MACE-MPA-0 (machine-learned potential) gives Ti4MoN5 (titanium molybdenum nitride) (I4/mmm) (remark: without LO-TO splitting) a highest optical phonon frequency at Γ of 507 cm-1.

DFT-PBEsol predicts that CaPtO3 (calcium platinum oxide) (P63mc) (remark: without LO-TO splitting) has a highest optical phonon frequency at Γ of 674 cm-1.

PET-OMAD-S (machine-learned potential) predicts that CdO (Fm-3m) (remark: without LO-TO splitting) has a highest optical phonon frequency at Γ of 264 cm-1. Experimentally, CdO (Fm-3m) has a highest zone-centre phonon of 262 cm⁻¹ (rocksalt, infrared measurements).

DFT-PBEsol predicts that TiMnIrGe (titanium manganese iridium germanide) (F-43m) (remark: without LO-TO splitting) has a highest optical phonon frequency at Γ of 251 cm-1.

HSE06+D3 predicts that CFN (I4mm) (external pressure of 4 GPa) (remark: without LO-TO splitting) has a highest optical phonon frequency at Γ of 2470 cm-1.

HSE12s predicts that Mg5RhAg (P4/mmm) (remark: without LO-TO splitting) has a highest optical phonon frequency at Γ of 301 cm-1.

SevenNet-0 (machine-learned potential) predicts that In2Tl2Al3Bi7 (R3m) (remark: without LO-TO splitting) has a highest optical phonon frequency at Γ of 240 cm-1.

DFT-PBEsol gives La2NiP (Pnma) (remark: without LO-TO splitting) a highest optical phonon frequency at Γ of 283 cm-1.

PET-OMat-S (machine-learned potential) predicts that ordered LaTe0.5S0.5 (R-3m) (remark: without LO-TO splitting) has a highest optical phonon frequency at Γ of 257 cm-1.

PET-OMat-S (machine-learned potential) gives La5Ga2Sn (I4/mcm) (remark: without LO-TO splitting) a highest optical phonon frequency at Γ of 139 cm-1.

DFT-r2SCAN gives ordered HgTe0.5S0.5 (P4/mmm) (remark: without LO-TO splitting) a highest optical phonon frequency at Γ of 170 cm-1.

SevenNet-0 (machine-learned potential) predicts that LiAc2OsSe6 (lithium actinium osmium selenide) (Fm-3m) (remark: without LO-TO splitting) has a highest optical phonon frequency at Γ of 291 cm-1.

r²SCAN+D3(BJ) predicts that tetragonal CHN (I4mm) (at 2 GPa) (remark: without LO-TO splitting) has a highest optical phonon frequency at Γ of 3188 cm-1.

DFT-PBEsol predicts that Sn2Zn5S7 (tin zinc sulfide) (R3m) (remark: without LO-TO splitting) has a highest optical phonon frequency at Γ of 345 cm-1.

DFT-PBEsol predicts that RbPtO6I (P312) (remark: without LO-TO splitting) has a highest optical phonon frequency at Γ of 645 cm-1.

MACE-MPA-0 (machine-learned potential) predicts that Ca2Rh2Zn (Immm) (remark: without LO-TO splitting) has a highest optical phonon frequency at Γ of 198 cm-1.

PET-OMAD-S (machine-learned potential) predicts that intermetallic SrAlBi2 (P4/mmm) (remark: without LO-TO splitting) has a highest optical phonon frequency at Γ of 156 cm-1.

DFT-PBEsol predicts that Ga3S4 (C2/m) (remark: without LO-TO splitting) has a highest optical phonon frequency at Γ of 317 cm-1.

MACE-MPA-0 (machine-learned potential) gives intermetallic Ta3Co2Mo4 (P-3m1) (remark: without LO-TO splitting) a highest optical phonon frequency at Γ of 176 cm-1.

PET-OMat-S (machine-learned potential) predicts that intermetallic Zr2ScRh3 (Immm) (remark: without LO-TO splitting) has a highest optical phonon frequency at Γ of 264 cm-1.

DFT-PBEsol gives SrNb2O6 (P-31m) (remark: without LO-TO splitting) a highest optical phonon frequency at Γ of 729 cm-1.

DFT-PBEsol predicts that AuCu4Ni2 (P-1) (remark: without LO-TO splitting) has a highest optical phonon frequency at Γ of 242 cm-1.

DFT-PBEsol predicts that CrAlF6 (chromium aluminum fluoride) (R-3) (remark: without LO-TO splitting) has a highest optical phonon frequency at Γ of 668 cm-1.

MACE-MPA-0 (machine-learned potential) predicts that La2Pt2Ag (Cmmm) (remark: without LO-TO splitting) has a highest optical phonon frequency at Γ of 138 cm-1.

rVV10 gives C4H3Cl2NS (P21/c) (at 6 GPa) (remark: without LO-TO splitting) a highest optical phonon frequency at Γ of 3219 cm-1.

PET-OMat-S (machine-learned potential) predicts that Mg2CdHgTe4 (magnesium cadmium mercury telluride) (I-4) (remark: without LO-TO splitting) has a highest optical phonon frequency at Γ of 245 cm-1.

MACE-MPA-0 (machine-learned potential) gives intermetallic MnGaAl2 (I4/mmm) (remark: without LO-TO splitting) a highest optical phonon frequency at Γ of 328 cm-1.

PET-MAD-S 1.6 (machine-learned potential) gives IrPd2Ge4 (iridium palladium germanide) (P-1) (remark: without LO-TO splitting) a highest optical phonon frequency at Γ of 248 cm-1.

BEEF-vdW predicts that ScSn2TaO6 (scandium tin tantalum oxide) (Fm-3m) (remark: without LO-TO splitting) has a highest optical phonon frequency at Γ of 826 cm-1.

rVV10 gives C2H4Sb4 (Cc) (remark: without LO-TO splitting) a highest optical phonon frequency at Γ of 2945 cm-1.

EAM (force field) predicts that PdFe6 (C2/m) (remark: without LO-TO splitting) has a highest optical phonon frequency at Γ of 300 cm-1.

MACE-MPA-0 (machine-learned potential) predicts that Cd5OTe4 (I-4m2) (remark: without LO-TO splitting) has a highest optical phonon frequency at Γ of 271 cm-1.